Task: estimate the HLE17 result for PdPtFe₂ (P4/mmm, tetragonal) (+2.4% (001) biaxial strain).
Answer: average DOS within approximately ±0.2 eV of the Fermi level 0.864 states/eV per atom, average Fermi velocity 3.558 10⁵ m/s, degree of spin polarisation around EF -77.03 % and largest local magnetic moment (spin contribution) 3.183 Bohr magnetons

Q: What does SevenNet-0 (machine-learned potential) give for YBaB₂O₆ (R3̄, rhombohedral) (with the lattice vectors of BaScB₂O₆)?
A: The lowest optical-branch frequency at the BZ center (negative for an imaginary mode) is -28.49 cm^-1.

Q: What does DFT (r2SCAN) give for Al₂Sc (P6/mmm, hexagonal)?
A: The volume is 18.3 A^3/atom.

Q: What does DFT (r2SCAN) give for RhPd (I41/amd) (remark: without LO-TO splitting)?
A: The top zone-centre optical mode is 234 cm^-1.

Task: estimate the BEEF-vdW result for AgCsTe (P4/nmm, tetragonal) (remark: doubtful).
Answer: harmonic mean of the directional hole effective masses 0.613 m_0

Q: What does DFT (r2SCAN) give for WScF₆ (Fm3̄m, cubic)?
A: The length of lattice vector a is 8.093 Å, the density ρ is 4.295 g cm⁻³ and the average nearest-neighbor distance is 2.017 Å.

Task: estimate the r2SCAN+D3(BJ) result for TiF (R3̄m, rhombohedral) ((0001) in-plane biaxial strain of +2%, no out-of-plane cell relaxation) (remark: doubtful: the average over energy may be far from the value at the Fermi level itself, and can even change the other way).
Answer: average DOS within approximately ±0.2 eV of the Fermi level 0.397 states/eV per atom and average Fermi velocity 1.165 10⁵ m/s

Q: What does HSEsol give for Pt₅Rh (C2/m, monoclinic) (+3.6% uniaxial deformation along [100])?
A: The volume is 14.6 A^3/atom.

Task: estimate the MACE-MPA-0 (machine-learned potential) result for Sc₂CSb (P6₃/mmc, hexagonal).
Answer: volume 18.3 A^3/atom

Q: What does SOGGA11 give for W₂Sr₂BaO₉ (R3m, rhombohedral) (remark: doubtful: it includes the strain energy of another functional's geometry)?
A: The enthalpy of mixing ΔH_mix from the R3̄m end members Ba₃W₂O₉ and Sr₃W₂O₉ is -3.303 meV atom⁻¹.

Q: What does v2-sregTM give for FeIn2 (Fmmm) (on the lattice of FeSn2)?
A: The magnetic moment per atom is 0.00 μB/atom.

Q: What does SCAN give for TaRuO₄ (I4₁md, tetragonal)?
A: The average DOS within approximately ±0.4 eV of the Fermi level is 0.208 states/eV per atom, the degree of spin polarisation around EF is -43.16 % and the largest local magnetic moment (spin contribution) is 0.775 Bohr magnetons.

Q: What does DFT (PBEsol) give for Zn₂CdMgSe₄ (I4̄2m, tetragonal)?
A: The harmonic mean of the directional hole effective masses is 0.281 m_0, the polycrystalline shear modulus in the Voigt-Reuss-Hill approximation is 20.35 GPa, the aggregate Young's modulus Y (VRH) is 54.52 GPa, the C11 is 71.30 GPa and the C12 is 47.91 GPa.

Task: estimate the DFT (LDA) result for LaY3Sb2Se2 (Pm).
Answer: calculated Eg 0.00 eV

Q: What does DFT (r2SCAN) give for CaBaSi₄ (P3̄m1, trigonal)?
A: The volume is 23.3 A^3/atom.

Q: What does hybrid DFT (HSE06) give for MgZr3 (Pmmn)?
A: The average DOS within approximately ±0.2 eV of the Fermi level is 0.735 states/eV per atom.

Q: What does hybrid DFT (HSE06) give for VNi6Bi (P4/mmm) (-3% biaxial strain in the (001) plane, other dimensions held)?
A: The average DOS within approximately ±0.2 eV of the Fermi level is 0.482 states/eV per atom, the strain-induced change in total energy is 31.01 meV atom⁻¹ and the average in-plane normal stress (+ tensile, − compressive) is -14.87 GPa.

Q: What does rMS-RPBEl give for Ta₄Nb₄SiGe₃ (Amm2, orthorhombic) (remark: doubtful: it includes the strain energy of another functional's geometry)?
A: The E_form is -0.38 eV/atom.

Q: What does DFT (PBEsol) give for α-FeSi₂ (-0.8% (001) biaxial strain)?
A: The average DOS within approximately ±0.2 eV of the Fermi level is 0.389 states/eV per atom, the average Fermi velocity is 2.603 10⁵ m/s, the strain-induced change in total energy is 2.025 meV atom⁻¹ and the average in-plane normal stress (+ tensile, − compressive) is -3.326 GPa.

Task: estimate the DFT (r2SCAN) result for Cu₃AgY₂ (P4mm, tetragonal).
Answer: c-axis resistivity scaling figure of merit (ρ0λ) 24.33 10⁻¹⁶ Ω m²

Task: estimate the DFT (PBEsol) result for AlAgSiS₄ (I4̄, tetragonal) (remark: without LO-TO splitting).
Answer: top zone-centre optical mode 507 cm^-1

Q: What does PET-MAD-S 1.6 (machine-learned potential) give for Zn₃Cd₃Se₅Te (P3m1, trigonal) (remark: without LO-TO splitting)?
A: The top zone-centre optical mode is 235 cm^-1.

Task: estimate the DFT (r2SCAN) result for W₂SrBaO₈ (I4̄m2, tetragonal).
Answer: electron effective mass 1.07 m_0

Q: What does rev-vdW-DF2 give for 2H-WS₂ (P6₃/mmc, hexagonal)?
A: The volume is 18.0 A^3/atom.
In experiments on WS2 (P63/mmc), the volume is 17.68 Å³/atom (diffraction).

Q: What does PET-OMat-S (machine-learned potential) give for AlNi₂Ti (Fm3̄m, cubic)?
A: The volume is 12.7 A^3/atom.

Q: What does rVV10 give for Fr4ZnAs2 (R-3m) (on the lattice of Fr4ZnP2)?
A: The lowest optical-branch frequency at the BZ center (negative for an imaginary mode) is 21.82 cm^-1.

Q: What does HSEsol+SOC give for BiRuLa₃ (R3m, rhombohedral)?
A: The average DOS within approximately ±0.4 eV of the Fermi level is 0.691 states/eV per atom.

Q: What does hybrid DFT (HSE06) give for NiAs-type MgSe?
A: The calculated Eg is 3.36 eV.
Experimentally, MgSe (zincblende, F-43m) has a band gap of 4.0 eV.

Task: estimate the r2SCAN+D3(BJ) result for SnNbS₂Se₂ (P3̄m1, trigonal) (+2.4% (0001) biaxial strain).
Answer: length of lattice vector a 3.669 Å, unit cell dimension c 11.90 Å, density ρ 5.192 g cm⁻³, average nearest-neighbor distance 2.603 Å, minimum first-shell distance around Nb 2.633 Å and longest Nb–X distance (X = first-shell neighbor) 2.633 Å

Task: estimate the HISS result for InCoMn₂ (F4̄3m, cubic) (-1.5% (111) biaxial strain) (remark: not the ground state; doubtful).
Answer: lowest optical-branch frequency at the BZ center (negative for an imaginary mode) 128.3 cm^-1

Task: estimate the DFT (PBEsol) result for NaKCs₂OI₂ (Immm, orthorhombic) (+2.4% (001) biaxial strain).
Answer: strain-induced change in total energy 5.062 meV atom⁻¹ and average in-plane normal stress (+ tensile, − compressive) 0.866 GPa

Task: estimate the DFT (PBEsol) result for NaRbTeI₆ (P312, trigonal).
Answer: one-third of the trace of the high-frequency dielectric tensor 4.230 and directionally averaged long-wavelength refractive index 2.057